Simulation summary

Experimentally, Si3N4 (amorphous) has an electron mass of 0.5 m_e (film, approximate value). alpha-Si3N4 (P31c, no. 159) (biaxially strained by +1% in the (0001) plane) was studied in RPBE, where its average electron effective mass equals 0.71 mₑ.
GeSi2N4 (P21/m, no. 11) was studied in GLLB-SC, where its average electron effective mass equals 0.41 mₑ.
Within GGA-PBE, KLaZr2O6 (Pmma, no. 51) (biaxially strained by -0.75% in the (001) plane) (remark: doubtful) is found to have an average electron effective mass of 0.74 mₑ.
MgCrO4 (Cmcm, no. 63) (-2% uniaxial strain parallel to [001]) was studied in optB88-vdW, where its average electron effective mass equals 2.74 mₑ.
Within GGA-PBEsol, GeSb2Se4 (R3m, no. 160) (remark: doubtful: the gap is so narrow that the bands may be inverted) is found to have an average electron effective mass of 0.15 mₑ.
ordered AlAs0.5Sb0.5 (Pmn21, no. 31) (-3% uniaxial strain parallel to [010]) was studied in PBE+D3(BJ), where its average electron effective mass equals 0.33 mₑ.
Within GGA-PBE, a sheet of ScGe2SbS5 (+1.5% biaxial strain in its plane) is found to have an average electron effective mass of 1.30 mₑ.
Within WC, HfSiC2 (P3m1, no. 156) (lattice parameters set to TiSiC2 values) is found to have an average electron effective mass of 0.56 mₑ.
ordered Sc0.5In0.5N (Imma, no. 74) was studied in GGA-PBE, where its average electron effective mass equals 0.13 mₑ.
Within GGA-PBEsol, Sn3GeSi2N8 (Pm, no. 6) (biaxially strained by +1.5% in the (001) plane) is found to have an average electron effective mass of 0.24 mₑ.
Mg2CdSn5O8 (Pm, no. 6) was studied in rev-vdW-DF2 (remark: doubtful: the gap is so narrow that the bands may be inverted), where its average electron effective mass equals 0.53 mₑ.
Within RPBE, Ag3ClBr2 (P-3m1, no. 164) is found to have an average electron effective mass of 0.24 mₑ.
ordered AlP0.25Sb0.75 (Pmm2, no. 25) (biaxially strained by +2% in the (001) plane) was studied in GGA-PBEsol, where its average electron effective mass equals 0.19 mₑ.
Within optB86b-vdW, HfGeSi2O8 (Pm, no. 6) (biaxially strained by -1.5% in the (010) plane) is found to have an average electron effective mass of 0.61 mₑ.
LuTa3O9 (P21/m) (-1.5% biaxial strain in the (100) plane) was studied in GGA-PBEsol (remark: doubtful), where its average electron effective mass equals 1.17 mₑ.
ordered Ge0.5Si0.5O2 (P321, no. 150) (biaxially strained by +1% in the (0001) plane) was studied in r²SCAN, where its average electron effective mass equals 0.58 mₑ.
Within r²SCAN+D4, Cs2Tl2Br3Cl3 (Fmm2, no. 42) (-1.6% uniaxial strain parallel to [010]) is found to have an average electron effective mass of 0.27 mₑ.
Within GGA-PBEsol, ordered Cd0.25Zn0.75S (P3m1, no. 156) (+3% equibiaxial strain in (0001), other strain components zero) is found to have an average electron effective mass of 0.14 mₑ.
Within LDA, SnZnO2 (C2/m, no. 12) (remark: doubtful: the gap is so narrow that the bands may be inverted) is found to have an average electron effective mass of 0.14 mₑ.
Within PBE+D3(BJ), Mo4Te3S5 (Cm) is found to have an average electron effective mass of 0.60 mₑ.
ScIn2GaN4 (Cm) (-1.5% biaxial strain in the (001) plane) was studied in GGA-PBEsol, where its average electron effective mass equals 0.15 mₑ.
Sr2ScNbO6 (I4/mmm, no. 139) was studied in GGA-PBE, where its average electron effective mass equals 0.59 mₑ.
In experiments on unstrained CdGa2Se4 (I-4), the electron mass is 0.14 m_e (single crystal, 13 K, analysis of measured exciton spectra). defect chalcopyrite CdGa2Se4 (I-4) (+1.5% biaxial strain in the (001) plane) was studied in LDA, where its average electron effective mass equals 0.12 mₑ.
Within GGA-PBE, LaLuAl2O6 (P4/mmm, no. 123) (at a pressure of 1.5 GPa) is found to have an average electron effective mass of 0.54 mₑ.
Within r²SCAN, a free-standing 2D crystal of PbI2 is found to have an average electron effective mass of 0.29 mₑ.
Within PBE+D3, CdBiO2Cl (P21/m, no. 11) (-1% uniaxial strain parallel to [001]) is found to have an average electron effective mass of 0.66 mₑ.
YInAl2O6 (Cm, no. 8) was studied in GGA-PBE, where its average electron effective mass equals 0.36 mₑ.
ScNbO4 (P-4m2, no. 115) (at a pressure of 12 GPa) was studied in PW91 (remark: doubtful), where its average electron effective mass equals 0.60 mₑ.
Within GGA-PBEsol, MgZn5S4Te2 (P3m1, no. 156) (biaxially strained by +1.5% in the (0001) plane) (remark: doubtful: the gap is so narrow that the bands may be inverted) is found to have an average electron effective mass of 0.13 mₑ.
Within r²SCAN, HfSnO4 (P4/mmm, no. 123) (lattice parameters set to HfTiO4 values) is found to have an average electron effective mass of 0.46 mₑ.
SrCaSn2O6 (Fm-3m, no. 225) (at a pressure of 5 GPa) was studied in GGA-PBE, where its average electron effective mass equals 0.22 mₑ.
Within GFN1-xTB (tight binding), W2Mo2S3Se5 (Cm, no. 8) (biaxially strained by +2% in the (100) plane) is found to have an average electron effective mass of 0.72 mₑ.